DFT results

compound & symmetry & system & experiment & method & result \\
\hline
WTiO₅ & Pmn2₁ & - & - & r2SCAN & lattice constant a 3.792 Å; lattice constant b 3.873 Å; lattice constant c 12.58 Å; density 5.604 g/cm³; mean distance to the nearest neighbour 1.810 Å; shortest distance from W to its first shell of neighbours 1.764 Å \\
FeAgKO₂ & Cccm & - & - & PBE+U & lattice constant a 9.768 Å; lattice constant b 11.39 Å; lattice constant c 6.134 Å \\
ordered PbZr₀.₅Ti₀.₅O₃ & P4/mmm & - & - & PBEsol & lattice constant a 5.685 Å; lattice constant c 4.060 Å; density 8.220 g/cm³; mean distance to the nearest neighbour 2.149 Å \\
AgTi₂ & I4/mmm & at 1.5 GPa & AgTi2 (MoSi2 type (C11b), I4/mmm) at ambient pressure: a = 2.96, c = 11.85 Å (converted to the accepted unit cell) & PBEsol & lattice constant a 2.878 Å; lattice constant c 11.85 Å; density 6.892 g/cm³; mean distance to the nearest neighbour 2.797 Å; shortest distance from Ti to its first shell of neighbours 2.758 Å; longest distance from Ti to its first shell of neighbours 2.878 Å \\
BiSbSe₂Te & R3m & - & a = 4.16, c = 29.41 Å (powder XRD of crushed crystals) & PBE+D3(BJ) & lattice constant a 4.171 Å; lattice constant c 28.75 Å; density 7.085 g/cm³; mean distance to the nearest neighbour 2.907 Å \\
VNb₂TaO₁₀ & Pm & at 6 GPa & - & r2SCAN & lattice constant a 3.730 Å; lattice constant b 3.635 Å; lattice constant c 12.56 Å; density 5.680 g/cm³; mean distance to the nearest neighbour 1.859 Å; shortest distance from Ta to its first shell of neighbours 1.885 Å \\
Mo₅Nb₂Ti & Cm & -1.6% biaxial strain in the (001) plane & - & r2SCAN & lattice constant a 9.419 Å; lattice constant b 4.434 Å; lattice constant c 6.452 Å; density 9.297 g/cm³; mean distance to the nearest neighbour 2.709 Å; shortest distance from Nb to its first shell of neighbours 2.693 Å \\
VCoBa₂O₆ & P3̄m1 & - & - & PBE+U & lattice constant a 5.760 Å; lattice constant c 4.811 Å \\